{"compound": "Ga2PAs", "space_group": "Cmm2, #35", "system": "uniaxial [100] strain of -3%, laterally clamped", "method": "GLLB-SC", "calculated direct band gap [eV]": 1.820, "experiment": "GaP0.5As0.5 (alloy, F-43m): smallest direct gap 2.04 eV (polycrystal, 1e+17 carriers per cm³, 300 K, electroreflectance)"}
{"compound": "2H-gallium phosphide", "method": "DFT-r2SCAN", "VRH shear modulus G [GPa]": 56.06, "Young's modulus (Voigt–Reuss–Hill average) [GPa]": 138.1, "second-order elastic constant C11 [GPa]": 168.8, "second-order elastic constant C12 [GPa]": 55.62, "second-order elastic constant C13 [GPa]": 34.56, "experiment": "GaP (F-43m): shear modulus 56.5 GPa; GaP (zincblende, F-43m): Young's modulus 142.9 GPa (isotropic polycrystal average)"}
{"compound": "tetragonal chromium monoboride", "system": "uniaxially strained by -1.5% along [100]", "method": "rev-vdW-DF2", "DOS near E_F (about ±0.2 eV) [states/eV per atom]": 0.514}
{"compound": "Sb2OSeTe", "space_group": "R3m, #160", "method": "PBE+D3(BJ)", "remark": "doubtful: the gap is so narrow that the bands may be crossed or inverted", "calculated band gap [eV]": 0.10}
{"compound": "BeSe", "space_group": "Fm-3m", "method": "PET-OMat-S (machine-learned potential)", "bulk modulus K [GPa]": 67, "experiment": "BeSe (F-43m): bulk modulus 92.2 GPa"}
{"compound": "1T-SnSSe", "method": "PBE+D3(BJ)", "remark": "doubtful", "average high-frequency dielectric constant": 10.21, "long-wavelength refractive index n_∞ averaged over polarisation directions": 3.195}
{"compound": "BaSrTi2O6", "space_group": "P4/mmm", "system": "+1.2% uniaxial strain along [100]", "method": "TASK", "calculated direct band gap [eV]": 2.655, "experiment": "BaSrTi2O6 (alloy, Pm-3m): smallest direct gap 3.96 eV (film, optical transmittance)"}
{"compound": "ScInAl2N4", "space_group": "P3m1, #156", "system": "-2% equibiaxial strain in (10-10)", "method": "CHGNet 0.3.0 (machine-learned potential)", "mean atomic volume [Å^3/atom]": 12.7}